face-centered cubic gold, (111) surface plane, slab thickness = 7.1 Å
functional: PBEsol+D3(BJ)
average DOS within approximately ±0.2 eV of the Fermi level: 0.316 states/eV per atom

Si3C2Ge (space group Imm2), (100) surface, 4.7 Å film
functional: DFT-PBEsol
surface energy per unit area: 1.84 J m-2

Ru2FeSi (space group Fm-3m)
functional: DFT-PBE
calculated bandgap: 0.00 eV

intermetallic TiMoAl6 (space group P4/mmm), (001) biaxial strain, ε∥ = -1.2%
functional: DFT-PBEsol
unit-cell edge length a: 3.745 Å
lattice parameter c: 8.459 Å

ScNbSi4 (space group F222), (110) surface, 4.2 Å film
functional: PET-OMat-S (machine-learned potential)
surface energy per unit area: 1.33 J m-2

Ga5AlAs6 (space group R3), neutral Ga-on-Al antisite, 48-atom cell, from the pure elements
functional: PBE+D3(BJ)
remark: doubtful: it includes the strain energy of another functional's geometry
E_f: 0.21 eV

titanium tantalum silicide TiTaSi4 (space group Amm2), (010) surface plane, slab thickness = 5.3 Å
functional: DFT-PBEsol
average DOS within approximately ±0.2 eV of the Fermi level: 0.639 states/eV per atom

tantalum niobium nitride TaNb5N6 (space group P-62m), (10-10) surface plane, slab thickness = 4.4 Å
functional: DFT-PBE
vacuum work function: 3.79 eV

Pb2SnSe2Te (space group Imm2), (010) surface plane, slab thickness = 12.4 Å
functional: DFT-PBE
ionization potential: 4.19 eV

SiGeP2Br2 (space group C2)
functional: rev-vdW-DF2
remark: doubtful: the cell and its end members may not have kept one structure
ΔH_mix relative to SiPBr (Ima2) and GePBr (Ima2): -29.81 meV per atom

full-Heusler MnCo2Si, Fe_Co center, 6.25% Fe doping
functional: DFT (LDA)
unit-cell edge length a: 5.510 Å
average nearest-neighbor distance at the 8-coordinate dopant site: 2.379 Å
per-atom volume change ΔV/V0: -0.177 %

FeI2 (space group P-3m1), Ag substituting for Fe, 1 in 8
functional: PET-OMat-S (machine-learned potential)
remark: doubtful: it includes the strain energy of another functional's geometry
energy of substitution: -0.38 eV

rhombohedral barium metatitanate (space group R3m)
functional: DFT-PBE
unit-cell edge length a: 5.748 Å
lattice parameter c: 7.097 Å
expt.: a = 5.655, c = 6.953 Å (diffraction)

intermetallic ScTaGaAl (space group Pmm2), (110) surface plane, slab thickness = 9.4 Å
functional: DFT-PBE
remark: doubtful: it includes the strain energy of another functional's geometry
surface energy per unit area: 1.34 J m-2

tungsten molybdenum telluride WMoTe4 (space group Pmmn), freestanding sheet, 2 monolayers
functional: rev-vdW-DF2
ionization potential: 4.97 eV

Mo2WSeS5, freestanding sheet
functional: DFT-PBEsol
remark: doubtful
EA: 3.94 eV

GaAlSbAs (space group I212121)
functional: DFT-PBE
calculated density: 4.569 g/cm^3
mean nearest-neighbor separation: 2.545 Å
unit-cell edge length a: 5.982 Å
cell parameter along the b axis: 5.986 Å
lattice parameter c: 11.91 Å
average distance between As and its 4 nearest neighbours: 2.504 Å

Ti4Pt3NiSi8 (space group Pm), neutral Ti vacancy (next to 2 Pt and 6 Si), 32-atom cell, from the pure elements
functional: PET-OMAD-S (machine-learned potential)
E_f: 2.07 eV

WMo3S3Se5 (space group P3m1), As_S center (site 3 of 3), 1 in every 9 substituted
functional: LAK
calculated energy separation between the highest filled and lowest empty states: 0.000 eV

calcium beryllium arsenide CaBe2As2 (space group P-3m1), (11-20) surface plane, slab thickness = 7.7 Å
functional: HSE06@PBE
ionization potential: 4.42 eV

Si2CGe (space group P3m1), neutral V_Ge center, 36-atom supercell
functional: optB88-vdW
average DOS within approximately ±0.4 eV of the Fermi level: 0.141 states/eV per atom

intermetallic PtPdCo2 (space group Pmmm), (110) surface plane, slab thickness = 4.4 Å
functional: DFT-PBE
mean nearest-neighbor separation: 2.522 Å
separation of the film's two opposite outermost atomic planes: 2.304 Å
minimum nearest-neighbour distance: 2.462 Å

Mn2Sb (dimanganese antimonide) (space group P4/nmm), (100) surface plane, slab thickness = 3.9 Å
functional: DFT-PBEsol
remark: not the ground state
vacuum work function: 4.24 eV

vacancy-ordered double perovskite cesium hexabromoplatinate(IV) (space group Fm-3m), (110) surface plane, slab thickness = 11.3 Å
functional: DFT-PBEsol
ionization potential: 6.30 eV

BP (boron monophosphide) (space group R-3m), (11-20) surface plane, slab thickness = 6.4 Å
functional: DFT-PBEsol
remark: doubtful: it includes the strain energy of another functional's geometry
surface energy per unit area: 2.11 J m-2

shandite (Ni3Pb2S2), neutral V_Pb center (8-fold site), 28-atom supercell
functional: DFT-r2SCAN
remark: doubtful: the moment doesn't fit the electron count, so bands are partly filled on this k-mesh
total magnetization of the cell: 3.112 Bohr magnetons
maximum spin magnetic moment on a single atom: 0.311 Bohr magnetons

lead tin telluride PbSnTe3 (space group R3m)
functional: PET-OMAD-S (machine-learned potential)
stiffness matrix element C11: 51.81 GPa
stiffness matrix element C12: 35.72 GPa
stiffness matrix element C13: 35.69 GPa
stiffness matrix element C33: 69.22 GPa
stiffness matrix element C44: 2.83 GPa

YIn3Ga3AlN8 (space group Pm)
functional: DFT (LDA)
ΔH_mix relative to In4Ga3AlN8 (Pm) and Y4Ga3AlN8 (Pm): 6.059 meV per atom

cesium silver gallium fluoride Cs2AgGaF6 (space group Fm-3m)
functional: DFT-PBE
unit-cell edge length a: 8.971 Å
calculated density: 5.127 g/cm^3
mean nearest-neighbor separation: 2.255 Å
average distance between Cs and its 12 nearest neighbours: 3.185 Å

tungsten molybdenum nitride W6MoN7 (space group P-6m2), Cl_N center (site 2 of 4), 4.76% Cl doping
functional: AM05
average DOS within approximately ±0.4 eV of the Fermi level: 0.502 states/eV per atom

strontium titanium ruthenium oxide Sr2TiRuO6 (space group P4/mmm)
functional: DFT-PBE
average DOS within approximately ±0.4 eV of the Fermi level: 0.384 states/eV per atom

Ru2Al3 (space group I4/mmm), (001) surface, 21.5 Å film
functional: LDA (VWN)
calculated bandgap: 0.00 eV